First-principles data

* zinc-blende CdO, neutral O vacancy (VO), O-rich limit, 32-atom supercell: MACE-MPA-0 (machine-learned potential) formation enthalpy 2.63 eV
* ordered Ge0.1Si0.9 [Cm, no. 8], Ga substitutional on Si (GaSi) (site 1 of 5), 1 out of 27: DFT (r2SCAN) (remark: doubtful: it includes the strain energy of another functional's geometry) substitution energy E_sub 0.64 eV
* Zn2GaAl3O8 [R-3m], neutral Zn vacancy, 28-atom cell, from the pure elements: DFT (PBE) formation enthalpy 6.09 eV
* ordered Cd0.2Zn0.8Se (11-20) surface [R3m, no. 160], film thickness 6.1 Å: DFT-LDA calculated VBM–CBM gap 1.77 eV [measured: Cd0.2Zn0.8Se (alloy, zincblende, F-43m): band gap 2.37 eV (film, 300 K, spectroscopic ellipsometry)]
* Co1 Mn1 P1 [Pnma, no. 62]: DFT (PBEsol) cell parameter a 5.772 Å, b-axis lattice constant 3.413 Å, unit cell dimension c 6.596 Å, density 7.403 g cm⁻³, mean nearest-neighbor separation 2.230 Å, min. internuclear distance 2.158 Å [measured: a = 5.947, b = 3.504, c = 6.726 Å (diffraction, on the paper's own axes)]
* CdZrO3 [R32]: DFT (PBEsol) formation energy -2.49 eV per atom
* Ge4 Si5 Sn3 [P3m1, no. 156], neutral Si vacancy (VSi) (site 4 of 5), 36-atom supercell: r2SCAN+rVV10 largest on-site spin moment 0.000 μB
* cubic Laves phase LaRu2, Cu substitutional on Ru (CuRu), 1 out of 16: BLYP (remark: doubtful: it includes the strain energy of another functional's geometry) substitution energy E_sub -0.42 eV
* ordered Mg0.2Zn0.8O [Cm, no. 8], neutral Mg-on-Zn antisite (MgZn) (site 1 of 4), 30-atom simulation cell, with respect to the elemental phases: DFT (r2SCAN) (remark: doubtful: it includes the strain energy of another functional's geometry) formation enthalpy -2.52 eV
* Ga4 Na1 (100) surface [I4/mmm, no. 139], film thickness 4.2 Å: DFT (r2SCAN) (remark: doubtful) average DOS within approximately ±0.2 eV of the Fermi level 0.267 states/eV per atom
* NiSi [Pmmn], Pt substituting for Ni, 1 in 16: DFT (PBE) (remark: doubtful: it includes the strain energy of another functional's geometry) substitution energy E_sub -0.02 eV
* Hf1 N3 Ti2 [P-3m1, no. 164], vanadium substitutional on Ti, 1 out of 8: DFT (PBEsol) substitution energy E_sub 1.60 eV
* Ag1 Al1 S1 Se1 [Cc, no. 9]: DFT (r2SCAN) (remark: doubtful: it includes the strain energy of another functional's geometry) formation energy -0.82 eV per atom
* Al3 As2 P1 [P3m1, no. 156], neutral P-on-As antisite (PAs) (site 1 of 2), 54-atom simulation cell, with respect to the elemental phases: PET-OMat-S (machine-learned potential) formation enthalpy -0.29 eV
* SiC [I-4m2], neutral C vacancy, under +1% of biaxial strain in the (001) plane, 32-atom cell, Si-rich: SevenNet-0 (machine-learned potential) formation enthalpy 2.43 eV
* ilmenite-type LiTaO3: vdW-DF2 elastic modulus C44 10.26 GPa, Poisson's ratio (Voigt–Reuss–Hill average) 0.345, longitudinal acoustic velocity (polycrystalline average) 4.275 km/s, vt (polycrystal) 2.079 km/s, Debye temperature from elastic constants 303.9 K [measured: LiTaO3 (R3c): longitudinal speed of sound 6.19 km/s, Debye temperature 452 K (diffraction, tantalum-rich crystal, X-ray Debye-Waller factor); LiTaO3 (trigonal, R3c): Poisson's ratio 0.207 (298 K, Hill average of single-crystal elastic constants), transverse speed of sound 3.514 km/s (298 K, Hill average of measured adiabatic single-crystal elastic constants)]
* wurtzite AlN (10-10) surface [P63mc, no. 186], film thickness 16.2 Å: DFT (PBEsol) VBM depth below vacuum 5.72 eV [measured: AlN (P63mc): ionisation energy 9.5 eV (air-exposed epitaxial film, unchanged after sputter and anneal, synchrotron ARUPS)]
* Mn1 Sb1 (10-10) surface [P63/mmc, no. 194], film thickness 13.8 Å: DFT (r2SCAN) magnetic moment per atom 1.74 μ_B/atom
* As1 Br1 Cr1 Cu1 (11-20) surface [R3m, no. 160], film thickness 3.7 Å: DFT (PBE) largest on-site spin moment 2.998 μB
* AlB3P2As2 [R3m], Ge substituting for As (3-fold site), 1 in 8: DFT-LDA substitution energy E_sub 0.53 eV
* KCo2SbAs [I4mm], (100) surface, 7.6 Å film: DFT (PBEsol) work function φ 3.57 eV
* ordered Al0.75Ga0.25As [P-43m, no. 215]: DFT (PBEsol) formation energy -0.40 eV per atom
* Mo5 W2 [C2/m, no. 12]: PET-OMAD-S (machine-learned potential) formation energy 0.00 eV per atom
* TiAg3 [Pm-3m]: DFT-LDA (remark: doubtful: it includes the strain energy of another functional's geometry) formation energy 0.22 eV per atom
* ordered Hf0.5Zr0.5Br4 [P2, no. 3]: PET-OMAD-S+D3(BJ) (machine-learned potential) bulk elastic modulus 15 GPa
* Ag2 Cu1 Sn1 (100) surface [P21/m, no. 11], film thickness 14.6 Å: r2SCAN+SOC work function φ 4.38 eV
* zinc-blende GaAs [F-43m], (110) surface, 14.2 Å film: MACE-MPA-0 (machine-learned potential) specific surface energy 0.57 J/m2 [measured: surface energy 0.76 J/m² ((110) face, fracture surface energy)]
* Co2 Cu1 Pt1 [Pmmm, no. 47]: DFT (PBE) (remark: doubtful: it includes the strain energy of another functional's geometry) formation energy 0.04 eV per atom
* LiBiO3 [R-3]: DFT (PBE) (remark: doubtful) average ε∞ 5.067, polarization-averaged long-wavelength refractive index 2.251
* Au2 Sc1, (001) film, approximately 13 Å thick, with Ag on the outermost Au sites: DFT (r2SCAN) (remark: doubtful) average DOS within approximately ±0.2 eV of the Fermi level 0.514 states/eV per atom
* Si1 V1 Zr1 (100) surface [P4/nmm, no. 129], film thickness 3.7 Å: DFT (PBE) work function φ 3.75 eV
* O9 Pb3 Ti1 Zr2 [Cm, no. 8]: SevenNet-0 (machine-learned potential) mean atomic volume 14.4 Å^3/atom